DFT results

MACE-MPA-0 (machine-learned potential) gives MnCo₄Ni₃ (space group P4̄m2) an arithmetic mean of the Voigt and Reuss shear moduli of 100.6 GPa, a Hill Young's modulus EH of 253.8 GPa, a C11 of 259.6 GPa, a C12 of 129.4 GPa, a C13 of 137.6 GPa and a C33 of 273.5 GPa.
PET-OMat-S (machine-learned potential) gives AlVC₂ (space group R3m) an arithmetic mean of the Voigt and Reuss shear moduli of 56.02 GPa, a Hill Young's modulus EH of 150.8 GPa, a C11 of 255.0 GPa, a C12 of 131.0 GPa, a C13 of 112.0 GPa and a C33 of 254.2 GPa.
GFN1-xTB (tight binding) gives Sn2Ge3Si3 (space group Cm) an arithmetic mean of the Voigt and Reuss shear moduli of 31.31 GPa, a Hill Young's modulus EH of 82.29 GPa, a ν_VRH of 0.314, a hardness (Vickers, empirical estimate) of 4.728 GPa, a longitudinal sound velocity vl (polycrystalline) of 5.082 km s⁻¹ and a vt (polycrystal) of 2.646 km s⁻¹.
Experimentally, SnO2 (P42/mnm) has a shear modulus of 98 GPa (polycrystal, 293 K), a Young's modulus of 263 GPa (298 K), a C11 of 261.7 GPa (single crystal), a C12 of 177.2 GPa (single crystal), a C13 of 156 GPa (single crystal, ultrasonic pulse superposition) and a C33 of 449.6 GPa (single crystal). MACE-MPA-0+D3(BJ) (machine-learned potential) gives cassiterite (SnO₂) an arithmetic mean of the Voigt and Reuss shear moduli of 85.54 GPa, a Hill Young's modulus EH of 222.1 GPa, a C11 of 228.0 GPa, a C12 of 152.6 GPa, a C13 of 137.5 GPa and a C33 of 365.3 GPa.
EAM (force field) gives L12 AuAg₃ (space group Pm3̄m) an arithmetic mean of the Voigt and Reuss shear moduli of 34.33 GPa, a Hill Young's modulus EH of 93.51 GPa, a C11 of 137.3 GPa, a C12 of 100.7 GPa and a C44 of 52.23 GPa.
MACE-MPA-0 (machine-learned potential) gives Ta₄Co₇Ge₆ (space group Im3̄m) an arithmetic mean of the Voigt and Reuss shear moduli of 101.2 GPa, a Hill Young's modulus EH of 259.7 GPa, a C11 of 318.1 GPa, a C12 of 140.7 GPa, a C44 of 110.5 GPa and a ν_VRH of 0.283.
SevenNet-0 (machine-learned potential) predicts that Nb₂AgCu₃ (space group P3m1) has an arithmetic mean of the Voigt and Reuss shear moduli of 15.05 GPa, a Hill Young's modulus EH of 43.25 GPa, a C11 of 122.9 GPa, a C12 of 119.3 GPa, a C13 of 82.62 GPa and a C33 of 212.2 GPa.
Measurements on MoS2 (P63/mmc) at ambient pressure find a Young's modulus of 330 GPa (suspended thin sheets, average), a C11 of 238 GPa and a C13 of 23 GPa. GFN1-xTB (tight binding) gives 2H-MoS₂ (space group P6₃/mmc) (pressure: 1 GPa) (remark: doubtful: it relaxed to a cell whose proportions differ from the given one's by over 8%) an arithmetic mean of the Voigt and Reuss shear moduli of 26.50 GPa, a Hill Young's modulus EH of 69.19 GPa, a C11 of 154.6 GPa, a C12 of 45.93 GPa and a C13 of 14.93 GPa.
MACE-MPA-0+D3(BJ) (machine-learned potential) gives HgZnS2 (space group P63mc) an arithmetic mean of the Voigt and Reuss shear moduli of 21.15 GPa, a Hill Young's modulus EH of 57.41 GPa, a C11 of 92.00 GPa, a C12 of 54.57 GPa, a C13 of 47.25 GPa and a C33 of 122.4 GPa.
MACE-MPA-0 (machine-learned potential) gives Na₂TaNbO₆ (space group Fm3̄m) an arithmetic mean of the Voigt and Reuss shear moduli of 99.46 GPa, a Hill Young's modulus EH of 252.5 GPa, a C11 of 393.9 GPa, a C12 of 76.89 GPa, a C44 of 72.14 GPa and a ν_VRH of 0.270.
GFN1-xTB (tight binding) predicts that ordered AlP₀.₈₇₅Sb₀.₁₂₅ (space group Cm) has an arithmetic mean of the Voigt and Reuss shear moduli of 34.99 GPa and a Hill Young's modulus EH of 90.02 GPa.
As measured, LiBr (Fm-3m) has a shear modulus of 14.7 GPa (rock salt, 300 K, Hill average of single-crystal elastic constants, ultrasonic pulse), a Young's modulus of 37.67 GPa (NaCl structure, polycrystal, 298 K, Voigt-Reuss-Hill average of single-crystal constants, from single-crystal elastic constants), a C11 of 39.4 GPa (rocksalt), a C12 of 18.8 GPa (rock salt, single crystal) and a C44 of 19.1 GPa (single crystal, 298 K). PBEsol predicts that rock-salt LiBr has an arithmetic mean of the Voigt and Reuss shear moduli of 19.14 GPa, a Hill Young's modulus EH of 47.07 GPa, a C11 of 53.04 GPa, a C12 of 17.01 GPa and a C44 of 19.93 GPa.
PBEsol gives K2PdO2 (space group Immm) an arithmetic mean of the Voigt and Reuss shear moduli of 14.57 GPa, a Hill Young's modulus EH of 40.30 GPa, a ν_VRH of 0.383, a longitudinal sound velocity vl (polycrystalline) of 4.244 km s⁻¹ and a vt (polycrystal) of 1.850 km s⁻¹.
Experimentally, SnTe (Fm-3m) has a shear modulus of 20.8 GPa (isotropic average of measured elastic constants), a Young's modulus of 51.2 GPa (ultrasonic pulse echo), a C11 of 109.3 GPa (298 K), a C12 of 2.1 GPa (cubic, 293 K), a C44 of 11.72 GPa (298 K) and a Poisson's ratio of 0.267 (isotropic average of measured elastic constants). LDA predicts that cubic SnTe has an arithmetic mean of the Voigt and Reuss shear moduli of 32.16 GPa, a Hill Young's modulus EH of 79.98 GPa, a C11 of 148.7 GPa, a C12 of 3.60 GPa, a C44 of 17.32 GPa and a ν_VRH of 0.243.
PET-OMat-S (machine-learned potential) predicts that HgMg₂STe₂ (space group P3m1) has an arithmetic mean of the Voigt and Reuss shear moduli of 14.36 GPa, a Hill Young's modulus EH of 38.31 GPa, a C11 of 60.55 GPa, a C12 of 28.64 GPa, a C13 of 25.55 GPa and a C33 of 65.98 GPa.
PBE predicts that WSiO₄ (space group I4̄m2) has an arithmetic mean of the Voigt and Reuss shear moduli of 26.28 GPa, a Hill Young's modulus EH of 69.89 GPa, a highest phonon frequency at q = 0 for the cell used in the calculation of 1115 cm⁻¹ and a ν_VRH of 0.330.
PET-OMat-S (machine-learned potential) predicts that LaCuZn (space group Imm2) has an arithmetic mean of the Voigt and Reuss shear moduli of 15.57 GPa, a Hill Young's modulus EH of 42.61 GPa, a ν_VRH of 0.368, a longitudinal sound velocity vl (polycrystalline) of 3.274 km s⁻¹, a vt (polycrystal) of 1.496 km s⁻¹ and a θD^el of 181.1 K.
PET-OMat-S+D3(BJ) (machine-learned potential) predicts that beta-MgCl₂ (space group P3̄m1) has an arithmetic mean of the Voigt and Reuss shear moduli of 15.39 GPa, a Hill Young's modulus EH of 38.17 GPa, a total energy with respect to the R3̄m structure of -0.02 meV/atom and a ν_VRH of 0.240.
LDA predicts that ScAlN2 (space group P4/mmm) has an arithmetic mean of the Voigt and Reuss shear moduli of 189.4 GPa, a Hill Young's modulus EH of 450.7 GPa, a C11 of 516.8 GPa, a C12 of 75.87 GPa and a C13 of 139.3 GPa.
GFN1-xTB (tight binding) gives wurtzite Si₀.₅Ge₀.₅ an arithmetic mean of the Voigt and Reuss shear moduli of 37.50 GPa, a Hill Young's modulus EH of 96.54 GPa and a total energy with respect to the Pmna structure of 31.61 meV/atom.
Measurements on Te (P3121) find a shear modulus of 16.7 GPa (polycrystal, 298 K), a Young's modulus of 41.3 GPa, a C11 of 34.4 GPa (single crystal), a C12 of 8 GPa, a C13 of 25 GPa (single crystal, 295 K, sound velocity) and a C33 of 71.7 GPa (single crystal). LDA predicts that trigonal Te has an arithmetic mean of the Voigt and Reuss shear moduli of 25.05 GPa, a Hill Young's modulus EH of 62.09 GPa, a C11 of 59.37 GPa, a C12 of 15.03 GPa, a C13 of 35.60 GPa and a C33 of 89.16 GPa.
Measurements on GaAs (F-43m) find a shear modulus of 46.6 GPa, a Young's modulus of 116 GPa, a C11 of 118.77 GPa (β-ZnS type, single crystal, 298 K), a C12 of 53.8 GPa (zincblende, 300 K, recommended value), a C44 of 59.5 GPa (cubic) and a Poisson's ratio of 0.24. PBE predicts that GaAs has an arithmetic mean of the Voigt and Reuss shear moduli of 39.77 GPa, a Hill Young's modulus EH of 97.53 GPa, a C11 of 97.43 GPa, a C12 of 40.29 GPa, a C44 of 49.64 GPa and a ν_VRH of 0.226.
In experiments on unstrained CaSnO3 (Pnma), the shear modulus is 88 GPa (powder, ultrasonic interferometry). PBE predicts that CaSnO₃ (space group Pm3̄m) (at the lattice parameters of PbSnO₃) has an arithmetic mean of the Voigt and Reuss shear moduli of 74.30 GPa, a Hill Young's modulus EH of 184.7 GPa, a C11 of 238.0 GPa, a C12 of 60.35 GPa and a C44 of 65.94 GPa.
rigid-ion Morse (force field) gives BaSrZr₂O₆ (space group R3m) (remark: doubtful) an arithmetic mean of the Voigt and Reuss shear moduli of 102.8 GPa, a Hill Young's modulus EH of 259.2 GPa, a ν_VRH of 0.261, a longitudinal sound velocity vl (polycrystalline) of 7.449 km s⁻¹, a vt (polycrystal) of 4.234 km s⁻¹ and a θD^el of 573.6 K.